Calculated properties

Q: What does PET-OMat-S (machine-learned potential) give for H2PdSr in R-3m, No. 166?
A: The compression modulus is 35 GPa.

Q: What does optB88-vdW give for PtW in Pmma, No. 51?
A: The E_f is -0.24 eV per atom.

Q: What does HISS give for Pb2SnSiAs4 in I-4?
A: The theoretical VBM–CBM gap is 0.36 eV.

Q: What does optB88-vdW give for Ag2GaZn in I-4m2, No. 119?
A: The electronic density of states near the Fermi level (within about 0.2 eV) is 0.329 states/eV per atom and the mean Fermi velocity ⟨vF⟩ is 8.998 10⁵ m/s.

Task: estimate the rVV10 result for BrCl2I3Sc2 in P1, No. 1.
Answer: orientationally averaged effective hole mass (harmonic average) 0.898 m_e, Hill-averaged shear modulus GH 6.51 GPa, Hill-averaged Young's modulus 16.96 GPa, maximum phonon frequency at Γ (simulation cell) 295.6 1/cm, mixing energy relative to ScClI2 and ScClBr2 in the C2/m structure 2.557 meV per atom and Voigt-Reuss-Hill Poisson ratio ν_VRH 0.302

Q: What does DFT (PBEsol) give for As3Nb3PSb2Ta3 in C2, No. 5 (under biaxial strain of -0.75% in the (001) plane)?
A: The lowest zone-center optical phonon frequency (negative if imaginary) is 82.67 1/cm.

Q: What does DFT-LDA give for CoGaMoRh5 in Pmmm, No. 47?
A: The atomic volume is 13.0 Å^3/atom.

Q: What does DFT (PBEsol) give for BaCsF6FrSr in F-43m, No. 216 (remark: doubtful)?
A: The orientationally averaged effective hole mass (harmonic average) is 1.395 m_e.

Task: estimate the SevenNet-0+D3(BJ) (machine-learned potential) result for α-O2Se.
Answer: lowest zone-center optical phonon frequency (negative if imaginary) -36.93 1/cm

Q: What does DD-RSH-CAM give for AgZn2AlS4 in I-42m?
A: The theoretical VBM–CBM gap is 3.77 eV.

Q: What does r2SCAN+rVV10 give for AlAuTi in P-6m2, No. 187?
A: The electronic density of states near the Fermi level (within about 0.2 eV) is 0.698 states/eV per atom, the mean Fermi velocity ⟨vF⟩ is 3.372 10⁵ m/s, the polarization-averaged intraband plasma energy is 3.903 eV, the unscreened plasma energy in the basal plane is 3.022 eV, the c-axis Drude plasma frequency is 5.239 eV and the directionally averaged resistivity–mean free path product is 13.22 10⁻¹⁶ Ω m².

Task: estimate the DFT (PBEsol) result for cubic double perovskite AlO6Sr2Ta (at p = 5 GPa).
Answer: Hill-averaged shear modulus GH 124.5 GPa, Hill-averaged Young's modulus 310.8 GPa, C11 365.3 GPa, C12 125.5 GPa and C44 127.7 GPa

Q: What does DFT (r2SCAN) give for LaRhAs in I41md (-2.25% biaxial strain in the (001) plane)?
A: The unit-cell edge length a is 4.113 Å, the c is 15.35 Å, the crystallographic density Dx is 8.103 g cm⁻³, the mean nearest-neighbor separation is 2.691 Å, the smallest first-neighbour distance of rhodium is 2.465 Å and the largest Rh–ligand distance in the first coordination shell is 2.478 Å.
When unstrained LaRhAs (I41md) is measured, a = 4.187, c = 14.95 Å (diffraction).

Q: What does hybrid DFT (HSE06) give for Hg3MgSSe3 in Pm?
A: The theoretical VBM–CBM gap is 0.67 eV.

Q: What does DFT (PBEsol) give for ordered In0.5Al0.5Ge in P4/mmm, No. 123?
A: The lowest zone-center optical phonon frequency (negative if imaginary) is 56.75 1/cm.

Q: What does hybrid DFT (HSE06) give for Cd3Mg2S4Se in Imm2, No. 44 ((001) in-plane biaxial strain of +1.5%, no out-of-plane cell relaxation)?
A: The theoretical VBM–CBM gap is 2.57 eV.

Task: estimate the DFT (r2SCAN) result for V4CrW in P2/m.
Answer: atomic volume 13.3 Å^3/atom

Task: estimate the AM05 result for Ti2CoAl2 in I4mm.
Answer: electronic density of states near the Fermi level (within about 0.4 eV) 0.843 states/eV per atom

Task: estimate the PET-OMat-S (machine-learned potential) result for K2CaCdP2 in P-4m2.
Answer: compression modulus 27 GPa

Q: What does DFT (PBEsol) give for Al5CoPt in Cm, No. 8?
A: The compression modulus is 126 GPa.

Task: estimate the rev-vdW-DF2 result for AgBiCd in P6_3mc, No. 186.
Answer: atomic volume 26.7 Å^3/atom

Task: estimate the MACE-MPA-0 (machine-learned potential) result for HfO3Sr in R-3c, No. 167.
Answer: atomic volume 14.0 Å^3/atom

Q: What does r2SCAN+SOC give for HfTaSi in Ima2?
A: The atomic volume is 17.1 Å^3/atom.

Task: estimate the DFT (r2SCAN) result for ordered GaAs0.4Sb0.6 in Imm2, No. 44.
Answer: theoretical VBM–CBM gap 0.30 eV